Ba$_3$Ge$_2$C$_6$H$_3$ in R3m was studied in DFT-r2SCAN, where its phonon-limited resistivity at 300 K equals 18 μΩ cm.

intermetallic LaZn$_2$Al$_2$ in I4/mmm was studied in DFT-PBEsol, where its phonon-limited resistivity at 300 K equals 14 μΩ cm.

Measurements on PdTe (NiAs-type hexagonal, P63/mmc) find a resistivity of 61.7 μΩ cm (single crystal, 300 K, four-probe resistivity). Within DFT-PBEsol, palladium monotelluride in R3m is found to have a phonon-limited resistivity at 300 K of 34 μΩ cm.

YAl$_2$C$_2$ (yttrium aluminum carbide) in P$\bar{3}$m1 was studied in DFT-PBEsol, where its phonon-limited resistivity at 300 K equals 12 μΩ cm.